Simulation summary

PBE predicts that BaNi2As2 in C2/m (-2% biaxial strain in the (001) plane) has a longest distance from Ba to its first shell of neighbours of 4.241 Å and a strain normal to the (001) plane of 1.612 %.
MACE-MPA-0 (machine-learned potential) predicts that CuZn4O5 in R3m (remark: without LO-TO splitting) has a highest zone-center phonon of 512 cm⁻¹.
PBEsol predicts that PdIn in P3m1 has a density of 9.782 g/cm³, a mean distance to the nearest neighbour of 2.688 Å, a lattice constant a of 3.178 Å, a lattice constant c of 8.588 Å and a mean distance from the Pd site to its 12 nearest neighbours of 2.951 Å.
PBEsol predicts that NaSi in C2/c has a lattice constant a of 11.88 Å, a lattice constant b of 6.384 Å, a lattice constant c of 10.90 Å, a density of 1.843 g/cm³, a mean distance to the nearest neighbour of 2.657 Å and a β of the conventional cell of 117.1 °. When it is measured, a = 12.17, b = 6.55, c = 11.15 Å (powder XRD, on the paper's own axes).
r²SCAN+D3(BJ) predicts that Zr2Se3Te in P-3m1 has a formation energy of -1.44 eV per atom.
PBE predicts that Mg4As2BrCl in P2/m has a shear modulus (Hill average) of 20.51 GPa, a Young's modulus (Hill average) of 53.77 GPa, a Poisson's ratio (Hill average) of 0.311, a longitudinal speed of sound in a polycrystal of 4.762 km/s, a transverse speed of sound in a polycrystal of 2.495 km/s and an elastic Debye temperature of 292.9 K.
PBEsol predicts that monoclinic ordered Zr0.5Hf0.5O2 in P2_1/c, #14 has a volume of 12.6 Å³ per atom.
optB88-vdW predicts that CdSnI4 in C2/m (remark: doubtful: it includes the strain energy of another functional's geometry) has a formation energy of -0.89 eV per atom.
PBEsol gives orthorhombic LiBiZr2Se6 in Pmm2, #25 (at 1 GPa) a longest distance from Bi to its first shell of neighbours of 2.886 Å and a change in volume of -2.221 %.
MACE-MPA-0 (machine-learned potential) gives a sheet of ordered In0.5Ga0.5S (+1% biaxial strain in its plane) a lowest optical phonon at the zone centre (negative if imaginary) of 58.32 cm⁻¹.
PBE+D3(BJ) gives hexagonal SbVSe4 in P-6m2, #187 a volume of 22.3 Å³ per atom.
PBE gives hexagonal Ba3SrNb2O9 in P6_3/mmc, #194 (at 6 GPa) a volume of 16.0 Å³ per atom. Measurements on Ba3SrNb2O9 (P63/mmc) at ambient pressure find a volume of 16.33 Å³/atom (diffraction).
GW (G0W0 from PBE) predicts that rhombohedral ordered AlP0.5Sb0.5 in R3m, #160 (-1.5% biaxial strain in the (10-10) plane) has a calculated band gap of 0.99 eV.
PBEsol predicts that tetragonal RuCo4Si10 in I4/mmm, #139 has a density of states within about 0.4 eV of the Fermi level of 0.400 states/eV per atom.
r2SCAN gives alpha-quartz GeO2 a calculated band gap of 4.02 eV. Experimentally, it has a band gap of 6.6 eV (hexagonal, quartz type).
PBE gives rhombohedral ordered In0.5Ga0.5AlO3 in R3, #146 an electron effective mass of 0.28 electron masses.
PBE+D4 predicts that Al2PAs in R3m has a volume of 21.5 Å³ per atom.
HSE06+D3(BJ) gives LuGaAl2O6 in Cm a calculated smallest direct gap of 4.981 eV.
MACE-MPA-0 (machine-learned potential) gives trigonal KPtS6I in P312, #149 a lowest optical phonon at the zone centre (negative if imaginary) of 64.17 cm⁻¹.
HSE06@PBE predicts that tetragonal PbCaSn2O6 in P4/mmm, #123 has a calculated band gap of 2.94 eV.
PBEsol predicts that monoclinic ZrTaWSi6 in P2, #3 (-0.75% uniaxial strain along [010]) has a longest distance from W to its first shell of neighbours of 2.830 Å and a mean transverse strain of 0.140 %.
MACE-MPA-0 (machine-learned potential) predicts that monoclinic ordered La4N2S1.5Se1.5 in Pm, #6 has a bulk modulus of 57 GPa.
optB88-vdW gives trigonal ordered SnSe1.25S0.75 in P3m1, #156 a calculated band gap of 0.60 eV.
r2SCAN predicts that tetragonal Ga2AlNAs2 in I-4m2, #119 has a calculated band gap of 0.21 eV.